Calculated properties

- Nb2W8Mo (100) in C2/m, 15.6 Å film: HSE06 work function 3.79 eV
- RuRh3 in I4/mmm, (100) surface, 5.7 Å film: r²SCAN-L work function 4.84 eV
- Sr2As (100) in I4/mmm, 11.9 Å film: r²SCAN+D4 work function 2.46 eV
- FeSi2 (110) in P4/mmm, 9.5 Å film: optB86b-vdW work function 5.03 eV; vs observed: FeSi2 (Cmce): work function = 4.7 eV (film, ultraviolet photoelectron spectroscopy)
- LaYIrGa (010) in Amm2, 8.3 Å film: BEEF-vdW work function 2.98 eV
- fcc Pt (311), 7.1 Å film: HSE12s work function 5.72 eV; vs observed: Pt (Fm-3m): work function = 5.65 eV (photoelectric effect and contact potential difference)
- IrPt, thin (001)-oriented layer, about 8 Å thick, with Co for the outermost Ir: HSE06 (remark: doubtful) work function 4.64 eV
- Hf2ZrNbN4 (11-20) in P-6m2, 6.2 Å film: r²SCAN+SOC work function 3.99 eV